[DFT (r2SCAN)] ScCoIr₂B₂ [#65]: formation energy = -0.65 eV atom⁻¹
[DFT (r2SCAN)] ZrMn₄P₂ [#65]: cell volume per atom = 13.2 Å3/atom
[DFT (r2SCAN)] K₄Tl₂O₃ [#12]: cell volume per atom = 22.9 Å3/atom
[DFT (r2SCAN)] Ba₂CrS₃ [#129]: formation energy = -1.91 eV atom⁻¹
[DFT (r2SCAN)] ThRh₂Si [#63]: theoretical VBM–CBM gap = 0.00 eV
[r²SCAN+rVV10, averaged at 300 K] actinium oxychloride [#129]: average hole effective mass = 2.45 m0
[DFT-PBE] Pt₇Ga₃ [#26]: cell volume per atom = 15.3 Å3/atom
[DFT (r2SCAN)] KNb₅O₈ [#83]: formation energy = -2.56 eV atom⁻¹
[r²SCAN+rVV10] NiSeS [#198]: net spin moment = 0.00 Bohr magnetons per atom
[DFT (r2SCAN)] VRuP [#62]: formation energy = -0.80 eV atom⁻¹
[HSEsol] cesium tetrachloropalladate(II) [#139]: cell volume per atom = 36.5 Å3/atom; vs expt.: Cs2PdCl4 (P4/mmm): volume = 36.76 Å³/atom (diffraction)
[r²SCAN+U] LiMnVO₅ [#2]: cell volume per atom = 12.1 Å3/atom
[DFT (r2SCAN)] La₄Mg₃Al [#229]: net spin moment = 0.00 Bohr magnetons per atom
[r²SCAN+U] Rb4Ti3F13 [I-4m2]: theoretical VBM–CBM gap = 1.75 eV
[DFT (r2SCAN)] Bi₂Al₂Cr₂O₉ [#55]: theoretical minimum direct energy gap = 2.09 eV
[DFT-PBE] B2 PdIn: net spin moment = 0.00 Bohr magnetons per atom
[DFT-PBE] OsIrB [#198]: net spin moment = 0.00 Bohr magnetons per atom
[r²SCAN+rVV10] CsPaCl6 [P-31c]: net spin moment = 0.00 Bohr magnetons per atom
[PBEsol, harmonic] Cu₂N₂IBr [#31]: lowest non-acoustic phonon frequency at Γ using the PBEsol functional (negative values denote imaginary modes) = 17 1/cm, highest Γ-point phonon frequency without LO-TO splitting (PBEsol) = 2147 1/cm, min ω_ph(q) over cell-doubling q (PBEsol, < 0 if imaginary) = 10 1/cm, PBEsol minimum phonon frequency ω_min (negative if imaginary, otherwise set to 0) = 0 1/cm, maximum phonon frequency (PBEsol) = 2152 1/cm, average phonon frequency (PBEsol) = 267 1/cm
[rev-vdW-DF2] SiBrF₃ [#160]: net spin moment = 0.00 Bohr magnetons per atom
[r²SCAN+rVV10] Mn2BeAs2 [P42/nmc]: maximum local magnetic moment = 3.84 μ_B, volume magnetization μ_0M = 0.00 T, ferromagnetic stabilization energy relative to the lowest competing magnetic order = -436 meV per magnetic atom
[DFT-PBE] V₂CO [#166]: bulk modulus B_0 = 251 GPa
[r²SCAN+U] NiRhO(PO₄) [#15]: cell volume per atom = 11.0 Å3/atom
[r²SCAN+rVV10] CsRb₄F₅ [#12]: theoretical VBM–CBM gap = 6.28 eV